Simulation summary

As measured, CCaCsFO3 (P-62m) has a volume of 16.19 Å³/atom (293 K, diffraction). Calculations on CCaCsFO3 [P-6m2] with SCAN+rVV10 yield a volume of 16 Å³/atom.

Calculations on AuGaLiSc [F-43m] with DFT-PBEsol (remark: without LO-TO splitting) yield a top optical phonon of 364 cm-1.

Calculations on AgGeNO [Pmc21] with MACE-MPA-0 (machine-learned potential) yield a shear modulus (Hill average) of 35.57 GPa, a Young's modulus (Hill average) of 90.80 GPa, a highest zone-centre vibration of the computed cell of 785.4 cm⁻¹, a Poisson's ratio (Hill average) of 0.276, a longitudinal speed of sound in a polycrystal of 4.552 km/s and a transverse speed of sound in a polycrystal of 2.531 km/s.

With TM, we obtain for barium antimonate (BaSb2O6) [P4/mmm] a density of states within about 0.2 eV of the Fermi level of 0.224 states/eV per atom.

Calculations on GeNbNi [F-43m] with DFT-PBEsol yield a density of states within about 0.2 eV of the Fermi level of 0.984 states/eV per atom, a mean Fermi velocity of 2.946 10⁵ m/s, a shear modulus (Hill average) of 72.49 GPa, a Young's modulus (Hill average) of 191.8 GPa, an elastic constant C11 of 270.6 GPa and an elastic constant C12 of 135.7 GPa.

With DFT-r2SCAN, we obtain for CaPt3SrZn [R3m] (under an applied pressure of 5 GPa) a lattice constant a of 5.554 Å, a lattice constant c of 12.38 Å, a density of 11.73 g/cm³, a mean distance to the nearest neighbour of 2.752 Å, a shortest distance from Pt to its first shell of neighbours of 2.610 Å and a longest distance from Pt to its first shell of neighbours of 3.189 Å.

With DFT-r2SCAN, we obtain for MgZnGa6 [P4/mmm] a lowest optical phonon at the zone centre (negative if imaginary) of 24.64 cm⁻¹.

Calculations on BrFSn [C2/m] (under an applied pressure of 6 GPa) with r²SCAN+rVV10 (remark: without LO-TO splitting) yield a top optical phonon of 282 cm-1.

With DFT-PBEsol, we obtain for wurtzite magnesium selenide (biaxially strained by +0.75% in the (11-20) plane) (remark: without LO-TO splitting) a top optical phonon of 287 cm-1.

Calculations on AuAsO4 [I-4] with mBJ (remark: doubtful) yield a hole mass (harmonic mean over directions) of 6.121 m_e.

With DFT-PBEsol, we obtain for Ni2Sc3Zn [P4/mmm] (biaxially strained by +2.4% in the (100) plane) a density of states within about 0.2 eV of the Fermi level of 0.727 states/eV per atom, an energy relative to the unstrained cell of 9.187 meV/atom and a mean in-plane stress, positive in tension of 3.611 GPa.

Calculations on C3TaTiV [Imm2] with DFT-HSE06 (remark: doubtful: it includes the strain energy of another functional's geometry) yield an energy of formation of -0.8 eV/atom.